mBEEF predicts that Ti₅Ru₃ [Im-3m] has a computed band gap Eg of 0.0 eV.

HSE06+D3(BJ) predicts that C₂As₂F₁₂N₂Te₄ [P2₁/c] (pressurized to 4 GPa) has a me* of 1.16 m_e.

r²SCAN gives MgLa₂N [P6₃/mmc] a V/N of 26 Å³ per atom.

PET-OMat-S (machine-learned potential) predicts that SrAuBiSe₃ [P2₁/m] has a shear modulus (VRH average) of 14.87 GPa, a Hill-averaged Young's modulus of 39.44 GPa, a Poisson's ratio (Voigt–Reuss–Hill average) of 0.326, a longitudinal acoustic velocity (polycrystalline average) of 2.784 km s⁻¹, a polycrystalline transverse sound velocity of 1.413 km s⁻¹ and a Debye temperature (elastic) of 156.9 K.

TASK predicts that CH₃F [P2₁/c] has a me* of 1.24 m_e.

r²SCAN predicts that BaSr₃Cd₄Bi₄S₂ [Amm2] (pressurized to 3 GPa) has a largest Sr–ligand distance in the first coordination shell of 2.855 Å and a volume change of -6.343 %.

MACE-MPA-0 (machine-learned potential) predicts that In₆AlGaP₈ [Amm2] has a V/N of 25 Å³ per atom.

AM05 predicts that NiAs-type AlAs (under biaxial strain of +1% in the (0001) plane) has a V/N of 18 Å³ per atom. In experiments on unstrained AlAs (F-43m), the volume is 22.67 Å³/atom (diffraction).

PET-OMat-S (machine-learned potential) gives HfTi₃C₂N₂ [R-3m] a V/N of 10 Å³ per atom.

r²SCAN gives GaAlNSb [Pmc2₁] a mass density of 5.247 g/cm^3, a mean nearest-neighbour (NN) spacing of 2.132 Å, a unit cell dimension a of 3.699 Å, a unit cell dimension b of 6.573 Å, a c lattice constant of 6.052 Å and a mean N-site bond distance (CN = 4) of 2.000 Å.

r²SCAN gives Ca2MgCu2 [Immm] a DOS near EF (about ±0.2 eV) of 0.567 states/eV per atom, a shear modulus (VRH average) of 18.85 GPa, a Hill-averaged Young's modulus of 49.21 GPa, a Poisson's ratio (Voigt–Reuss–Hill average) of 0.305, a longitudinal acoustic velocity (polycrystalline average) of 4.477 km s⁻¹ and a polycrystalline transverse sound velocity of 2.370 km s⁻¹.

GGA-PBEsol gives Ge₃Sn₈C [P3m1] a V/N of 28 Å³ per atom.